{"compound": "Ge5As2S5", "space_group": "P3m1", "method": "GGA-PBE", "formation energy [eV/atom]": -0.2}
{"compound": "NaMn2O4", "space_group": "Pm", "method": "r²SCAN+U", "calculated band gap [eV]": 0.6}
{"compound": "LiLuTi2O6", "space_group": "R3", "method": "HSE", "calculated least direct gap [eV]": 5.40}
{"compound": "cesium hexafluorotitanate(IV)", "space_group": "P-3m1", "method": "r²SCAN+rVV10", "volume [Å³/atom]": 18, "expt.": "volume 18.59 Å³/atom (295 K, diffraction)"}
{"compound": "Rh2InAl", "space_group": "Fm-3m", "method": "r²SCAN", "density [g/cm³]": 9.67, "cohesive energy [eV/atom]": 4.97, "states at Fermi level [per eV per atom]": 0.40}
{"compound": "Li2CaAg", "space_group": "Fm-3m", "method": "r²SCAN", "formation energy [eV/atom]": -0.1}
{"compound": "Y4AsP2", "space_group": "R-3m", "method": "the learned potential PET-MAD, at its own relaxed structure and not DFT's", "volume by a learned potential [Å³ per atom]": 26.13, "formation energy by a learned potential [eV per atom]": -1.559, "energy above rivals by a learned potential [meV per atom]": 45}
{"compound": "CuMnWTe4", "space_group": "P-42c", "method": "a study of an altermagnet's splitting in HSE06 (with r²SCAN's k-mesh correction)", "mean altermagnetic splitting in HSE06 [eV]": 0.117}
{"compound": "K2CoPdF6", "space_group": "P4/mmm", "method": "r²SCAN linear response, Monte Carlo", "Néel temperature by linear response [K]": 556}
{"compound": "MnZrV2O8", "space_group": "I-4m2", "method": "PBEsol, harmonic", "lowest optical phonon at Γ (negative if imaginary) by PBEsol [cm⁻¹]": 90, "highest phonon at Γ without the LO shift by PBEsol [cm⁻¹]": 946, "lowest phonon among the waves that double the cell (negative if imaginary) by PBEsol [cm⁻¹]": 46, "most imaginary phonon (negative, or 0 if there is none) by PBEsol [cm⁻¹]": 0, "top of the phonon spectrum by PBEsol [cm⁻¹]": 963, "mean phonon frequency by PBEsol [cm⁻¹]": 374}
{"compound": "Mn2PN4", "space_group": "Fd-3m", "method": "r²SCAN", "formation energy [eV/atom]": -0.5}
{"compound": "KCr2F6", "space_group": "P-1", "system": "gap: HSE06, wavelength: 589, thickness: 500", "method": "r²SCAN+U with independent particles and HSE06's gap, at 589 nm", "refractive index at 589 nm, if that lies below the direct gap": 1.51, "birefringence at 589 nm, if that lies below the direct gap": 0.044}
{"compound": "2H-tantalum disulphide", "space_group": "P6_3/mmc", "system": "spin-paired calculation", "method": "r²SCAN+rVV10", "density [g/cm³]": 7.00, "states at Fermi level [per eV per atom]": 0.757, "expt.": "TaS2 (hexagonal, P63/mmc): density 6.86 g/cm³"}
{"compound": "AlPO4", "space_group": "I-4", "method": "the RPA on formation and cohesion (on PBEsol's orbitals)", "formation energy by the RPA [eV per atom]": -2.80, "cohesive energy by the RPA [eV per atom]": 5.50, "expt.": "AlPO4 (berlinite, P3121): formation enthalpy -1733.4 kJ/mol, or -2.9942 eV/atom (298.15 K)"}
{"compound": "NaBiO3", "space_group": "Pnma", "method": "the learned potential PET-MAD, at its own relaxed structure and not DFT's", "volume by a learned potential [Å³ per atom]": 12.92, "energy above rivals by a learned potential [meV per atom]": 40, "expt.": "NaBiO3 (R-3): volume 14.30 Å³/atom (diffraction)"}
{"compound": "PbNiF6", "space_group": "R-3", "method": "r²SCAN+U", "density [g/cm³]": 5.88, "energy above competing phases [meV/atom]": -26}
{"compound": "ZnPt(CN)6", "space_group": "Fm-3m", "method": "r²SCAN+rVV10", "bulk modulus [GPa]": 59}
{"compound": "LiTiVO4", "space_group": "C2/m", "method": "r²SCAN+U", "calculated least direct gap [eV]": 1.26}
{"compound": "(H3O)H2PO3", "space_group": "P1", "method": "r²SCAN+rVV10", "volume [Å³/atom]": 9}
{"compound": "TiMo3BeB", "space_group": "Aem2", "method": "r²SCAN", "density [g/cm³]": 7.83, "energy above competing phases [meV/atom]": 121, "cohesive energy [eV/atom]": 5.57, "states at Fermi level [per eV per atom]": 0.61}
{"compound": "CaGeF6", "space_group": "Fm-3m", "method": "r²SCAN0", "net magnetic moment [μB/atom]": 0.0}
{"compound": "CeAl2", "space_group": "Fd-3m", "method": "r²SCAN", "volume [Å³/atom]": 21, "expt.": "volume 21.74 Å³/atom (diffraction)"}
{"compound": "diiron trioxide", "space_group": "C2/m", "method": "r²SCAN+U, by a search for non-collinear orders", "net moment with spins free to turn [μB per formula unit]": 0.00}
{"compound": "Ba4Bi2O", "space_group": "I4mm", "method": "r²SCAN+rVV10", "net magnetic moment [μB/atom]": 0.0}
{"compound": "Cs2PtAs2", "space_group": "Cmcm", "method": "GGA-PBE", "calculated band gap [eV]": 0.8}
{"compound": "Li2Ni3Te2O12", "space_group": "R-3", "method": "r²SCAN", "net magnetic moment [μB/atom]": 0.0}
{"compound": "SrSn2P2", "space_group": "P6_3/mmc", "method": "r²SCAN", "density [g/cm³]": 4.06, "energy above competing phases [meV/atom]": 48, "cohesive energy [eV/atom]": 3.57}
{"compound": "W2IrB2", "space_group": "Pnnm", "method": "r²SCAN", "volume [Å³/atom]": 11}
{"compound": "La2GaGe2", "space_group": "Cmcm", "method": "DFT-LDA", "volume [Å³/atom]": 23}
{"compound": "Tl3OsO5", "space_group": "Pmma", "method": "r²SCAN", "largest atomic moment [μB]": 0.29, "magnetisation [T]": 0.00, "lead of parallel spins over the best other order [meV per magnetic atom]": -17}
{"compound": "LiMgP", "space_group": "P42/mmc", "method": "r²SCANh", "calculated band gap [eV]": 2.2, "expt.": "LiMgP (cubic MgAgAs type (C1b, half-Heusler), F-43m): band gap 2.3 eV (powder, 300 K, UV-Vis diffuse reflectance)"}
{"compound": "CsBa2I5", "space_group": "Cmcm", "method": "GGA-PBE", "formation energy [eV/atom]": -1.7}